DFT results

Task: estimate the PET-OMat-S (machine-learned potential) result for TiWCo2 (P4/mmm, tetragonal).
Answer: cell volume per atom 13.1 Å3/atom

Q: What does GGA-PBEsol give for Cs2CuF6 (Fm-3m) (-1.5% biaxial strain in the (001) plane) (remark: doubtful)?
A: The cell volume per atom is 19.1 Å3/atom.
As measured, unstrained Cs2CuF6 (Fm-3m) has a volume of 19.41 Å³/atom (diffraction).

Task: estimate the GGA-PBE result for Li2TaNbO6 (R-3, rhombohedral) (uniaxial [11-20] strain of -3%).
Answer: cell volume per atom 10.7 Å3/atom

Q: What does PET-OMat-S (machine-learned potential) give for TiNbO4 (Cmmm, orthorhombic)?
A: The cell volume per atom is 11.5 Å3/atom.

Task: estimate the EAM (force field) result for hexagonal Mg2Ni (P6_222, hexagonal) (uniaxial [0001] strain of -2%) (remark: doubtful: it relaxed to a cell whose proportions differ from the given one's by over 8%).
Answer: cell volume per atom 19.1 Å3/atom
In the lab, unstrained Mg2Ni (P6222) shows a volume of 17.17 Å³/atom (diffraction).

Q: What does PET-OMat-S (machine-learned potential) give for delta-Ni2Al3?
A: The cell volume per atom is 13.8 Å3/atom.

Q: What does GGA-PBE give for Pt2Ni2GeSi3 (P4mm) (+2% biaxial strain in the (001) plane)?
A: The cell volume per atom is 14.2 Å3/atom.

Q: What does GGA-PBE give for BaYbPCl (R3m, rhombohedral)?
A: The cell volume per atom is 30.3 Å3/atom.

Q: What does GGA-PBE give for AlB2N3 (Cmc2_1, orthorhombic) (biaxial ε∥ = -0.8%, (010) plane)?
A: The cell volume per atom is 7.2 Å3/atom.

Q: What does r²SCAN give for ThCu2Sn2 (P4/nmm, tetragonal)?
A: The cell volume per atom is 20.8 Å3/atom.

Task: estimate the r²SCAN result for calcite-type NiCO3.
Answer: cell volume per atom 8.9 Å3/atom
Experimentally, NiCO3 (R-3c) has a volume of 9.05 Å³/atom (diffraction).

Task: estimate the r²SCAN result for Mg2Cd3S4Te (I-4m2).
Answer: cell volume per atom 26.0 Å3/atom

Q: What does Stillinger-Weber (force field) give for Cd2Hg2STe3 (Pm, monoclinic) (biaxial ε∥ = +1.2%, (100) plane)?
A: The cell volume per atom is 31.7 Å3/atom.

Q: What does DFT-LDA give for zinc blende GaP (uniaxial [110] strain of -2%)?
A: The cell volume per atom is 19.7 Å3/atom.
Experimentally, unstrained GaP (F-43m) has a volume of 20.24 Å³/atom (diffraction).

Q: What does PBE+D3(BJ) give for hexagonal Sb2Te (P-3m1, trigonal)?
A: The cell volume per atom is 30.7 Å3/atom.

Q: What does GGA-PBE give for PbS2 (I4/mcm, tetragonal) (biaxial ε∥ = +0.5%, (100) plane)?
A: The cell volume per atom is 24.7 Å3/atom.

Q: What does GGA-PBE give for W3GeSi5 (Imm2, orthorhombic)?
A: The cell volume per atom is 14.0 Å3/atom.

Q: What does BKS (force field) give for quartz (SiO2) (P3_221, trigonal)?
A: The cell volume per atom is 12.7 Å3/atom.
Experimentally, SiO2 (P3221) has a volume of 12.58 Å³/atom (diffraction).

Q: What does PBE+D3(BJ) give for HfZrBr4Cl4 (P2) (+1.5% uniaxial strain along [100])?
A: The cell volume per atom is 30.3 Å3/atom.

Task: estimate the GGA-PBE result for TiMoN2 (P3m1, trigonal) (biaxial ε∥ = -1.2%, (0001) plane).
Answer: cell volume per atom 9.8 Å3/atom

Task: estimate the r²SCAN result for HfZrTi2Si4 (Pmmm, orthorhombic).
Answer: cell volume per atom 16.2 Å3/atom

Task: estimate the PET-OMat-S (machine-learned potential) result for Ge5Si (Imm2, orthorhombic).
Answer: cell volume per atom 23.2 Å3/atom

Task: estimate the PET-OMat-S (machine-learned potential) result for TiAl (P-6m2, hexagonal) (biaxial ε∥ = +2%, (0001) plane).
Answer: cell volume per atom 17.1 Å3/atom

Q: What does PET-MAD-S 1.6 (machine-learned potential) give for SnSi2O6 (C2) (+1.6% biaxial strain in the (001) plane)?
A: The cell volume per atom is 14.6 Å3/atom.